Calculated properties

LaNiSb (No. 194) was studied in HSE06 hybrid DFT (remark: without LO-TO splitting), where its highest phonon wavenumber at q = 0 (without LO–TO splitting) equals 203 cm^-1.
Within optB88-vdW, cobalt mononitride (No. 216) (remark: without LO-TO splitting) is found to have a highest phonon wavenumber at q = 0 (without LO–TO splitting) of 615 cm^-1.
Within r2SCAN meta-GGA, fergusonite lanthanum niobate (No. 15) (biaxially strained by +1.2% in the (001) plane) (remark: without LO-TO splitting) is found to have a highest phonon wavenumber at q = 0 (without LO–TO splitting) of 806 cm^-1. As measured, LaNbO4 (C2/c) has a highest zone-centre phonon of 803 cm⁻¹ (at room temperature, by Raman spectroscopy, on a polycrystal).
Within MACE-MPA-0 (machine-learned potential), Ni2NbPO7 (Cm) (remark: not the ground state; without LO-TO splitting) is found to have a highest phonon wavenumber at q = 0 (without LO–TO splitting) of 1034 cm^-1.